Compound  Space group  System  experiment  Method  Remark  Result
AuNiSbSn  -  slab model of the (11-20) surface, approximately 10 Å thick, indexed in the ordered unit cell, with In on the outermost Sn sites  -  r2SCAN meta-GGA  -  near-Fermi-level density of states (DOS, window half-width ≈ 0.2 eV) 0.541 states/eV per atom
(11-20) MgPb3S4 surface  No. 166  thickness t = 8.1 Å  -  HSE06 hybrid DFT  -  ionization potential (IP) 5.25 eV
AgCu3  -  slab model of the (110) surface, film thickness ~8 Å, {100}-oriented with respect to the parent cubic axes, Rh in place of the outermost Ag  -  DFT (PBEsol)  -  near-Fermi-level density of states (DOS, window half-width ≈ 0.2 eV) 0.541 states/eV per atom
BaFeO9Sn2Sr2  No. 164  -  -  HSE06 hybrid DFT  -  near-Fermi-level density of states (DOS, window half-width ≈ 0.4 eV) 0.074 states/eV per atom; spin polarization P close to the Fermi level 99.70 %; maximum local spin moment 3.743 μ_B
(010) Cu2HgIn2S5 surface  No. 8  thickness t = 5.9 Å  -  r2SCAN meta-GGA  -  electron affinity 4.66 eV
(110) AgAlCaY surface  No. 216  thickness t = 10.2 Å  -  HSE06 hybrid DFT  doubtful  near-Fermi-level density of states (DOS, window half-width ≈ 0.2 eV) 0.494 states/eV per atom
Zr3RhCu2Al3  P-62m  -  -  DFT (PBEsol)  doubtful: the average over energy may be far from the value at the Fermi level itself, and can even change the other way  near-Fermi-level density of states (DOS, window half-width ≈ 0.4 eV) 0.765 states/eV per atom
As2GaIn3Sb2  No. 25  -  -  r2SCAN meta-GGA  -  calculated HOMO-LUMO gap 0.000 eV
(001) N3Sc2Zr2 surface  No. 12  thickness t = 10.9 Å  -  HISS+SOC  -  near-Fermi-level density of states (DOS, window half-width ≈ 0.2 eV) 0.356 states/eV per atom
CrMg6MnO8  No. 123  neutral O monovacancy (VO) (next to 4 Mg and 2 Mn), calculated in a cell of 32 atoms  -  r2SCAN meta-GGA  -  near-Fermi-level density of states (DOS, window half-width ≈ 0.4 eV) 0.120 states/eV per atom; spin polarization P close to the Fermi level -25.40 %; total spin moment m_s of the cell 17.27 μ_B; maximum local spin moment 4.179 μ_B
chalcopyrite CuInS2  I-42d  Br substituting for S, 1 in 16  -  r2SCAN meta-GGA  -  lattice parameter a 5.565 Å; lattice constant c 11.27 Å; ⟨d_NN⟩ (dopant site, 4-fold coordination) 2.819 Å; lattice volume change on a per-atom basis 2.879 %
BiBrMgS2  No. 12  -  -  PET-OMat-S (machine-learned potential)  without LO-TO splitting  top zone-centre optical mode 319 cm^-1
NSnTi2  No. 194  As on the Sn site (AsSn), substitution level 1/8  -  r2SCAN meta-GGA  doubtful  ΔE_sub -0.30 eV
InGaZnO4  R3m  Nb substituting for In, 1 in 4  -  r2SCAN+rVV10  -  ΔE_sub -0.40 eV
MnPdPt4  No. 12  -  -  DFT (PBEsol)  not the ground state  cell volume per atom 14.7 Å3/atom
(100) Pb3SSe4Sn2 surface  No. 139  thickness t = 8.5 Å  -  DFT-LDA  -  ionization potential (IP) 4.70 eV
Cs2Ge3Te5  No. 12  -  -  r2SCAN meta-GGA  -  formation enthalpy -0.48 eV/atom
MgHg2SeTe2  Cm  (010) surface, 4.5 Å film  -  HSE06 hybrid DFT  -  electron affinity 3.44 eV
Mg3RhCu2  P4/mmm  (110) surface, 8.9 Å film  -  HSE06 hybrid DFT  doubtful  near-Fermi-level density of states (DOS, window half-width ≈ 0.2 eV) 0.512 states/eV per atom
HfPd2Cu  Pmmn  (100) surface, 9.1 Å film  -  r2SCAN+SOC  doubtful: it includes the strain energy of another functional's geometry  surface energy σ 1.74 J m⁻²
CaGa2Ru  No. 166  Ir on the Ru site (IrRu), substitution level 1/8  -  r2SCAN meta-GGA  -  lattice parameter a 4.203 Å; lattice constant c 15.73 Å; ⟨d_NN⟩ (dopant site, 6-fold coordination) 2.524 Å; lattice volume change on a per-atom basis -0.018 %
Ir8Ru  -  slab model of the (110) surface, film thickness ~12 Å, {100}-oriented with respect to the parent cubic axes, Co in place of the outermost Ir  -  HISS  -  net spin moment 1.06 μB per atom
(100) GeIn4S3 surface  No. 139  thickness t = 11.2 Å  -  BEEF-vdW  -  near-Fermi-level density of states (DOS, window half-width ≈ 0.2 eV) 0.237 states/eV per atom
Al3InP4  No. 7  neutral In monovacancy (VIn), calculated in a cell of 32 atoms  -  r2SCAN meta-GGA  doubtful: the cell, or its vacuum, may be too small for this result  total spin moment m_s of the cell 1 μ_B; maximum local spin moment 0.395 μ_B
(100) AlMo surface  No. 129  thickness t = 6.4 Å  -  HSE06 hybrid DFT  doubtful: it includes the strain energy of another functional's geometry  surface energy σ 2.78 J m⁻²
(0001) Ni surface  No. 166  thickness t = 12.0 Å  -  HISS  doubtful: the cells may be in different spin or electronic states, so their differences needn't come from the stated change  net spin moment 0.82 μB per atom
(110) IrMgZn surface  No. 107  thickness t = 17.8 Å  -  r2SCAN meta-GGA  -  calculated energy band gap 0.00 eV
CaHfMg14  No. 187  neutral Mg monovacancy (VMg) (next to 2 Hf and 10 Mg), 32-atom host supercell, chemical potentials taken from the elemental phases  -  r2SCAN meta-GGA  -  defect formation energy 1.55 eV
B2Nb  No. 164  Ge on the Nb site (GeNb), substitution level 1/18  -  SevenNet-l3i5 (machine-learned potential)  -  ΔE_sub 4.42 eV
Zr2TiSnS2Se6  P1  -  -  optPBE-vdW  doubtful: it includes the strain energy of another functional's geometry  formation enthalpy -1.09 eV/atom
cubic BN  -  Cr on the B site (CrB), substitution level 1/27  undoped BN (zincblende, F-43m): band gap = 6.22 eV  LDA+U  -  calculated largest spacing between adjacent energy levels near the Fermi level 1.913 eV; calculated HOMO-LUMO gap 0.000 eV
(100) AlCrMn surface  No. 107  thickness t = 4.2 Å  -  DFT (PBEsol)  doubtful: the cell's symmetry or starting geometry may have kept it from a lower structure  WF 3.84 eV